Simulation summary

lithium strontium arsenide LiSrAs [P-6m2, hexagonal] / DFT (r2SCAN) / calculated smallest valence-to-conduction band separation at the same k-point 1.46 eV
NiMoO4 [P-1] / r2SCAN+U+rVV10 / calculated smallest valence-to-conduction band separation at the same k-point 2.92 eV / calculated Eg (with SOC) 2.77 eV [lab value: NiMoO4 (C2/m): smallest direct gap 2.99 eV (single crystal, 295 K, optical absorption), band gap 2.2 eV]
Be2P4SiSn [I-4, tetragonal] / hybrid DFT (HSE06) / calculated smallest valence-to-conduction band separation at the same k-point 1.89 eV / calculated Eg (with SOC) 1.60 eV / calculated density 3.31 g/cc / energy relative to the most stable decomposition products 23 meV per atom
tricalcium tungstate [R-3, rhombohedral] / hybrid DFT (HSE06) / calculated smallest valence-to-conduction band separation at the same k-point 4.90 eV
Bi2O5S [P1, triclinic] / hybrid DFT (HSE06) / calculated smallest valence-to-conduction band separation at the same k-point 3.92 eV / calculated Eg (with SOC) 2.62 eV
Fe3Na3O12Te2 [Ia-3d, cubic] / hybrid DFT (HSE06) / calculated smallest valence-to-conduction band separation at the same k-point 3.99 eV / calculated Eg (with SOC) 3.98 eV
magnesium beryllium nitride MgBe4N3 [P-3m1, trigonal] / hybrid DFT (HSE06) / calculated smallest valence-to-conduction band separation at the same k-point 1.47 eV
As4BaCs2K3Li3MgNi2S4 [P-1, triclinic] / r2SCANh / calculated smallest valence-to-conduction band separation at the same k-point 1.40 eV / calculated Eg (with SOC) 1.32 eV / calculated density 3.66 g/cc / energy relative to the most stable decomposition products 36 meV per atom